Calculated properties

Calculations on Fe6InGa3Al2 (Cm, no. 8) with GGA-PBEsol yield a volume of 12.7 A^3/atom. Calculations on Mg2HgZn2Se5 (I-4m2, no. 119) with PET-OMat-S+D3(BJ) (machine-learned potential) yield a volume of 25.2 A^3/atom. With r²SCAN+D3(BJ), we obtain for NbMo3Se6Te2 (P3m1, no. 156) (under 6 GPa pressure) a volume of 20.0 A^3/atom. With PET-OMat-S (machine-learned potential), we obtain for Ga3B2SbN3As3 (P31m, no. 157) (under 1.5 GPa pressure) a volume of 15.1 A^3/atom. Calculations on Mg2HgCdSe4 (P31m, no. 157) with r²SCAN yield a volume of 27.7 A^3/atom. Calculations on h-WO3 (P6/mmm, no. 191) (+2% equibiaxial strain in (11-20)) with GGA-PBEsol yield a volume of 15.6 A^3/atom. When unstrained WO3 (P6/mmm) is measured, the volume is 14.99 Å³/atom (diffraction). Calculations on BaNa2GeSSe3 (Cm) (+2% biaxial strain in the (001) plane) with GGA-PBEsol yield a volume of 26.5 A^3/atom. Calculations on C20H18N4 (P-1, no. 2) with HSE06+D3(BJ) (remark: doubtful: the cell isn't fully relaxed) yield a volume of 9.5 A^3/atom. In experiments on C20H18N4 (P-1), the volume is 9.88 Å³/atom (296 K, diffraction). With GGA-PBEsol, we obtain for KSbN2 (Fd-3m, no. 227) (remark: doubtful: two programs disagree under PBEsol) a volume of 21.9 A^3/atom. With HSE06, we obtain for WCu8 (I4/mmm, no. 139) a volume of 12.5 A^3/atom. With MACE-MPA-0 (machine-learned potential), we obtain for Pb3SnBeTe5 (R3m, no. 160) a volume of 32.6 A^3/atom. Calculations on MnP-type IrSi (ε_[010] = +3%, uniaxial) with r²SCAN yield a volume of 14.3 A^3/atom. Experiment gives unstrained IrSi (Pnma) a volume of 13.99 Å³/atom (diffraction). With GGA-PBEsol, we obtain for WAs2 (C2/m, no. 12) (+2.4% equibiaxial strain in (100)) a volume of 17.2 A^3/atom. With r²SCAN, we obtain for Cu3TaSe4 (I-42m, no. 121) a volume of 21.8 A^3/atom. Calculations on Cu2ZnGeTe4 (I-42m, no. 121) with r²SCAN yield a volume of 27.2 A^3/atom. With BEEF-vdW, we obtain for chalcopyrite CuInS2 (I-42d, no. 122) a volume of 22.3 A^3/atom. As measured, CuInS2 (I-42d) has a volume of 21.20 Å³/atom (diffraction).